Simulation summary

## malayaite (SnCaSiO₅)
r²SCAN results
formation energy: -2.8 eV per atom

## Cs₂SiSe₄ (11-1) surface in C2/m
r²SCAN results
adsorption energy of whole H2 in r2SCAN: -0.06 eV

## CuZn2GaS4 in I-42m
derived from a search for surface states (r2SCAN+rVV10) results
remark: may differ on a face or cut of like energy
share of the crystal's semilocal gap that the face keeps: 99 %

## In₃Hg₃Sc₂ in Pmmm
r2SCAN+rVV10 results
density: 10.01 g/cm³
energy above competing phases: 3 meV/atom
cohesive energy: 2.71 eV/atom
states at Fermi level: 0.51 per eV per atom

## HfTaC in Pnma, pH: 7
a Pourbaix diagram (r2SCAN, with tabulated energies of ions and oxides) results
driving force to decompose in water at pH 7 and 0 V: 2.87 eV per atom
share of its atoms other than O and H that dissolve or leave as gas at pH 7 and 0 V: 33 %
volume of the solids with oxygen that it turns into at pH 7 and 0 V, over its own: 1.7

## SrMg8Al4 in I4/mmm
r²SCAN results
volume: 22 Å³ per atom

## C5N4 in R3c
r2SCAN+rVV10 results
depth of the self-trapped hole's level: 3.41 eV
hole self-trapping energy: 1.238 eV

## Ta3Se4 in P63/m
r2SCAN+rVV10 results
magnetic moment: 0.0 μB per atom

## KNa2BN2 in I4/mmm
r²SCAN results
shear modulus: 9 GPa
Young's modulus: 27 GPa

## Y₅SiTe₄ (31-2) surface in C2/m
RPBE results
adsorption energy of N by RPBE: -0.88 eV

## Ca3HgN in Pm-3m
r²SCAN results
largest atomic moment: 0.36 μB
magnetisation: 0.00 T
lead of parallel spins over the best other order: -106 meV per magnetic atom

## Hf₄HgN₃ in P6₃/mmc
r²SCAN results
shear modulus: 105 GPa
Young's modulus: 269 GPa

## B82 InNi₂, compare: mixture
PBEsol against the same mixture relaxed again results
energy in PBEsol above the mixture of its competing phases: 99 meV per atom

## WTi₁₅S₃₂ in R-3m
r²SCAN results
bulk modulus: 53 GPa

## ordered Mg₀.₂Cd₀.₈O in P3m1, start: HSE06
G0W0@HSE06 results
least direct gap by G0W0 from HSE06: 1.67 eV
excess of the least direct gap over the band gap by G0W0 from HSE06: 0.00 eV

## PtCs₂Sb₂ in Cmcm
HSE06 results
calculated band gap: 1.2 eV